Simulation summary

PBEsol gives Cs4SeS4 (space group P-43m) (+4.5% biaxial strain in the (111) plane, other dimensions held) a strain-induced change in total energy of 11.02 meV/atom and a direction-averaged in-plane stress σ<sub>ip</sub> (positive for tension) of 0.919 GPa. r²SCAN+D3(BJ) gives Re1 S4 Se4 W3 (space group P3m1) (biaxially strained by -1% in the (0001) plane) a density of electronic states g(E) within roughly 0.4 eV on either side of the Fermi level of 0.229 states/eV per atom, a strain-induced change in total energy of 2.342 meV/atom and a direction-averaged in-plane stress σ<sub>ip</sub> (positive for tension) of -2.010 GPa. PET-OMat-S (machine-learned potential) gives Nb2W2As3P5 (space group Cm) a bulk modulus B<sub>0</sub> of 139 GPa. SCAN predicts that C4 Mo1 Nb1 W2 (space group Pmm2) has a cell volume per atom of 10.6 A^3/atom. HSE06 gives a 2D sheet of Pt2 S2 Se4 Ti1 a computed band gap E<sub>g</sub> of 1.38 eV. PBEsol predicts that Li2 Nb1 O6 P1 (space group R3) (remark: doubtful) has a directionally averaged hole effective mass (harmonic mean) of 2.886 mₑ. vdW-DF-C09 predicts that S1 Ti1 (space group P6<sub>3</sub>/mmc) (uniaxially strained by +1.5% along [11-20]) (remark: without LO-TO splitting) has a highest Γ-point phonon frequency of 358 cm⁻¹. PBEsol gives ordered SrHf<sub>0.5</sub>Ti<sub>0.5</sub>O<sub>3</sub> (space group P4/mmm) (uniaxially strained by +1% along [100]) a m<sub>e</sub>* of 0.62 mₑ. PBEsol gives a 2D sheet of ordered W<sub>0.5</sub>Mo<sub>0.5</sub>S<sub>2</sub> (both in-plane lattice constants changed by -1%) an EA of 4.04 eV. PBE predicts that Os (space group P6<sub>3</sub>/mmc) (biaxially strained by +3% in the (11-20) plane) has a lowest zone-center optical phonon frequency (negative if imaginary) of 144.1 cm⁻¹. r2SCAN predicts that Al2 O4 Zn1 (space group I4/mmm) has a computed band gap E<sub>g</sub> of 0.00 eV. PBEsol predicts that ordered Sr<sub>0.5</sub>Ba<sub>0.5</sub>TiO<sub>3</sub> (space group P4/mmm) has a computed minimum direct band gap of 2.044 eV. In the lab, Sr0.5Ba0.5TiO3 (alloy, Pm-3m) shows a smallest direct gap of 3.96 eV (film, optical transmittance). rigid-ion Morse (force field) predicts that ordered Mg<sub>0.5</sub>Zn<sub>0.5</sub>O (space group P3m1) (P3m1 configuration, 33% heteroatomic pairs) has a cell volume per atom of 11.8 A^3/atom. PBE predicts that Ga4 N3 P1 (space group P-43m) (remark: without LO-TO splitting) has a highest Γ-point phonon frequency of 532 cm⁻¹. PBE+D3(BJ) gives a 2D sheet of ordered AlTe<sub>0.25</sub>Se<sub>0.5</sub>S<sub>0.25</sub> (remark: without LO-TO splitting) a highest Γ-point phonon frequency of 464 cm⁻¹. MACE-MPA-0 (machine-learned potential) gives ReO3-type WO<sub>3</sub> (uniaxially strained by +2% along [001]) (remark: without LO-TO splitting) a highest Γ-point phonon frequency of 571 cm⁻¹. SevenNet-0 (machine-learned potential) gives Ba1 O4 S1 (space group Cmcm) a Hill shear modulus of 15.27 GPa, a Hill-averaged Young's modulus of 40.98 GPa, a Hill-averaged Poisson ratio of 0.342, a v<sub>L</sub> (polycrystal) of 4.169 km s⁻¹, a v<sub>t</sub> (polycrystal) of 2.042 km s⁻¹ and a Debye temperature from elastic wave velocities of 262.3 K. As measured, Ba1 O4 S1 (barite, Pnma) has a shear modulus of 22.3 GPa (isotropic polycrystal average), a Young's modulus of 57.8 GPa (polycrystal, natural massive barite), a Poisson's ratio of 0.32 (isotropic polycrystalline average), a longitudinal speed of sound of 4.29 km/s (isotropic polycrystalline average) and a transverse speed of sound of 2.27 km/s. PBEsol gives a 2D sheet of Hf1 Se1 Te1 (both in-plane lattice constants changed by +1.5%) a lowest zone-center optical phonon frequency (negative if imaginary) of 93.48 cm⁻¹. PET-MAD-S 1.6+D3(BJ) (machine-learned potential) gives Janus SnSSe (ε<sub>biax</sub> = +1.5% in the (0001) plane, all other strains zero) a strain-induced change in total energy of 5.268 meV/atom and a direction-averaged in-plane stress σ<sub>ip</sub> (positive for tension) of 2.236 GPa. PBE gives N1 Sc3 Y1 (space group Pm-3m) a density of electronic states g(E) within roughly 0.2 eV on either side of the Fermi level of 1.722 states/eV per atom, an intraband plasma frequency ω<sub>p</sub> (isotropic average) of 4.001 eV and a direction-averaged ρλ of 8.042 10⁻¹⁶ Ω m². LDA gives F6 Pb2 Zn1 (space group I4/mmm) (remark: without LO-TO splitting) a highest Γ-point phonon frequency of 522 cm⁻¹. MACE-MPA-0 (machine-learned potential) gives ordered Si<sub>0.5</sub>Sn<sub>0.5</sub> (space group R3m) (uniaxially strained by -1.5% along [11-20]) a strain-induced change in total energy of 1.150 meV/atom and a uniaxial stress (tension positive) of -0.892 GPa. rigid-ion Morse (force field) predicts that cubic BaTiO3 (space group Pm-3m) has a cell volume per atom of 12.8 A^3/atom. As measured, it has a volume of 12.86 Å³/atom (diffraction). LDA gives Heusler TiRu<sub>2</sub>Al (space group Fm-3m) a density of electronic states g(E) within roughly 0.2 eV on either side of the Fermi level of 0.875 states/eV per atom and an average Fermi velocity of 3.408 10⁵ m/s.